Simulation summary

Calculations on Th3ZrO8 (R-3m, #166) with DFT-r2SCAN yield a volume of 13.8 Å³/atom. Calculations on Mg6GeO8 (Cmcm, #63) with DFT-HSE06 yield a theoretical smallest direct gap of 5.99 eV, a crystallographic density D_x of 3.94 g cm⁻³ and an energy above the convex hull of competing phases of 31 meV per atom. With DFT-r2SCAN, we obtain for Pt4P (R-3m, #166) a crystallographic density D_x of 17.07 g cm⁻³, a cohesive energy per atom of 5.37 eV per atom and a Fermi-level density of states of 0.494 per eV per atom. With r2SCAN+rVV10, we obtain for NaBaBe3As3 (P4/nmm, #129) a crystallographic density D_x of 4.59 g cm⁻³, an energy above the convex hull of competing phases of 7 meV per atom and a cohesive energy per atom of 3.71 eV per atom. Calculations on BaLa23V7BO48 (Pm, #6) with DFT-HSE06 yield a volume of 15.9 Å³/atom. Calculations on the (010) surface of LiAlSiO4 (Pnma) with DFT-r2SCAN yield an IP of 6.71 eV. With DFT-r2SCAN, we obtain for PbZrO3 (R3c, #161) a crystallographic density D_x of 7.89 g cm⁻³, an energy above the convex hull of competing phases of 33 meV per atom and a cohesive energy per atom of 6.12 eV per atom. Experiment gives PbZrO3 (Pbam) a density of 8.3 g/cm³. With DFT-r2SCAN, we obtain for Sc2Al2C3 (R-3m, #166) a volume of 12.1 Å³/atom. Calculations on Dy5AsS5 (C2/m, #12) with DFT-r2SCAN yield a volume of 23.5 Å³/atom. Calculations on the (0001) surface of Ni5Ta4O15 (P-3) (slab: large) with the study of adsorption in HSE06+D4 (starting from r2SCAN's structures) yield a ΔE_ads(OH) at the HSE06-D4 level of 1.24 eV. With r2SCAN+rVV10, we obtain for SrY2Al2Ge2Te3 (Cm, #8) a bulk modulus K of 50 GPa. Calculations on Sc4C3 (Cmmm, #65) with r2SCAN+rVV10 yield a bulk modulus K of 119 GPa. In experiments on Sc4C3 (I-43d), the bulk modulus is 157 GPa. Calculations on Ta2VN5 (Cmcm, #63) with DFT-r2SCAN yield a crystallographic density D_x of 8.22 g cm⁻³, an energy above the convex hull of competing phases of 171 meV per atom and a cohesive energy per atom of 6.58 eV per atom. With the study of doping limits (r2SCAN, against HSE06's band edges), we obtain for wurtsalt ZnZrN2 a CBM energy minus n-type Fermi-level pinning energy of 1.01 eV and an E_F − E_V at the p-type doping limit of 1.18 eV. With r2SCAN+rVV10, we obtain for Re3Si4Te3 (Im-3m) a theoretical energy gap of 0.22 eV. Calculations on the Cs12Ag6Bi5ICl36(001) surface (C2/m, #12) with DFT-r2SCAN yield a specific surface energy of 0.17 J m-2. With DFT-HSE06, we obtain for CaLaGaSiN4 (I-4, #82) a theoretical smallest direct gap of 4.23 eV, a theoretical E_g (with SOC) of 4.10 eV, a crystallographic density D_x of 5.27 g cm⁻³ and an energy above the convex hull of competing phases of 87 meV per atom. With DFT-r2SCAN, we obtain for the La3CSb(021) surface (Cmmm, #65) a work function φ of 2.69 eV. Calculations on GdYBiSc3O6(O2)3 (P1, #1) with DFT-r2SCAN yield a formation enthalpy of -2.74 eV per atom. With DFT-r2SCAN, we obtain for a neutral Ga vacancy in Gd3Ga5O12 (Ia-3d) a change in net magnetic moment per vacancy of 1 Bohr magnetons. Calculations on NaMgZn2InS5 (P2_1/m, #11) with DFT-HSE06 yield a theoretical smallest direct gap of 2.71 eV. With DFT-r2SCAN, we obtain for Zr2MoBN2 (Cmcm, #63) a modulus of rigidity of 178 GPa and a Young's modulus of elasticity of 441 GPa. Calculations on Zr2SiTeSe (P4/nmm) with DFT-r2SCAN yield a total magnetic moment per atom of 0.00 μB per atom. Calculations on InVI3 (Cmcm, #63) with r2SCAN+rVV10 yield a volume of 33.4 Å³/atom.